First-principles data

With SevenNet-0 (machine-learned potential), we obtain for SnPb$_{3}$Se$_{2}$S$_{2}$ (Pmm2) a V/N of 28.5 Å³ per atom. With PBE, we obtain for Ba$_{2}$PtAuAs$_{2}$ (P$\bar{6}$m2) an average DOS within approximately ±0.2 eV of the Fermi level of 0.352 states/eV per atom, a G$_{VRH}$ of 28.59 GPa, a Hill Young's modulus E$_{H}$ of 73.72 GPa, a second-order elastic constant C$_{11}$ of 119.2 GPa, a second-order elastic constant C$_{12}$ of 59.00 GPa and a second-order elastic constant C$_{13}$ of 27.34 GPa. In the lab, the (110) surface of GaP (F-43m) shows an ionisation energy of 6.01 eV ((110) face). With HSE06@PBE, we obtain for zinc-blende GaP (110) (d$_{slab}$ = 9.7 Å) an ionisation energy of 5.77 eV. Calculations on Cl$_\text{Se}$ (6-fold site) in Gd$_{4}$TiO$_{4}$Se$_{4}$ (C2/m) (doped with 25% chlorine) with PBEsol yield a cell parameter a of 15.43 Å, a unit cell dimension b of 3.761 Å, a unit-cell edge length c of 9.723 Å, a mean dopant–neighbour distance over the 6 closest atoms of 3.107 Å and a relative change in volume per atom of 0.011 %. With PBEsol, we obtain for a (010) surface slab of AuSe (film thickness ~8 Å) a theoretical band gap of 0.00 eV. With PBE, we obtain for a neutral O vacancy (3-fold site) in CuFeHf2O6 (R3) (40-atom cell) a mean outward NN displacement Δr around the defect of 0.201 Å and a greatest distance moved by any host atom of 0.603 Å. With r2SCAN, we obtain for neutral V$_\text{In}$ in chalcopyrite CuInSe$_{2}$ (32-atom supercell, referenced to the pure elements) (remark: doubtful: it includes the strain energy of another functional's geometry) an energy of formation of 2.45 eV. With HSE06, we obtain for CsGaS$_{2}$-mC16 (001) (d$_{slab}$ = 13.8 Å) a theoretical minimum direct band gap of 3.687 eV. When NbC (Fm-3m) is measured, the mean surface energy is 2.35 J/m². Calculations on the (110) surface of rock-salt NbC (Fm-3m) (14.3 Å film) with MACE-MPA-0 (machine-learned potential) yield an E$_{surf}$ of 2.44 J m-2. Calculations on Rh$_{2}$AgCu (P1) with LDA yield an average DOS within approximately ±0.4 eV of the Fermi level of 1.090 states/eV per atom. When Ti2O3 (R-3c) is measured, the work function is 3.9 eV (single crystal, (10-12) face, UHV cleaved). Calculations on corundum-type Ti$_{2}$O$_{3}$ (0001) (d$_{slab}$ = 4.6 Å) with RPBE yield a workfunction of 3.06 eV. Calculations on ordered HgS$_{0.5}$Te$_{0.5}$ (R3m) with PBEsol yield a V/N of 30.0 Å³ per atom. With PBE, we obtain for ordered Mg$_{0.25}$Cd$_{0.75}$O (Pm$\bar{3}$m) a bulk modulus of 129 GPa. Calculations on MoSi$_{3}$C$_{4}$ (11$\bar{2}$0) (P3m1) (d$_{slab}$ = 4.6 Å) with PBEsol yield an E$_{surf}$ of 2.52 J m-2. With PBEsol, we obtain for MnP-type NiGe (100) (d$_{slab}$ = 5.3 Å) an average DOS within approximately ±0.2 eV of the Fermi level of 0.634 states/eV per atom. Calculations on the (100) surface of HfMoSi (Pnma) (10.4 Å film) with WC (remark: doubtful: it includes the strain energy of another functional's geometry) yield an E$_{surf}$ of 3.16 J m-2. Calculations on a nanosheet of ordered GeS$_{0.25}$Se$_{0.75}$ (Pmc2$_{1}$) (2 layers thick) with LDA (remark: doubtful) yield an ionisation energy of 4.57 eV. Calculations on Al$_{6}$NP$_{2}$As$_{3}$ (Cm) with PET-MAD-S 1.6 (machine-learned potential) yield a formation energy per atom of -0.64 eV/atom. Calculations on ordered Si$_{0.5}$Ge$_{0.5}$ (R$\bar{3}$m) with MACE-MPA-0 (machine-learned potential) yield a formation energy per atom of 0.00 eV/atom. Calculations on MnCoFeNi$_{5}$ (P4/mmm) with PET-OMat-S (machine-learned potential) yield a formation energy per atom of -0.02 eV/atom. With PBEsol, we obtain for NiSe (R3m) an average DOS within approximately ±0.4 eV of the Fermi level of 0.535 states/eV per atom. Calculations on Ni$_{2}$Ge (P6$_{3}$/mmc) with LDA yield an average DOS within approximately ±0.2 eV of the Fermi level of 0.599 states/eV per atom. Calculations on Sn$_\text{Al}$ in MoAlSi (P3$_{2}$12) (substituted fraction x = 1/9) with PET-OMat-S (machine-learned potential) yield a substitution energy E$_{sub}$ of 1.34 eV. Calculations on W4TeS3Se4 (Pm) with r2SCAN (remark: doubtful: it includes the strain energy of another functional's geometry) yield a formation energy per atom of -0.64 eV/atom.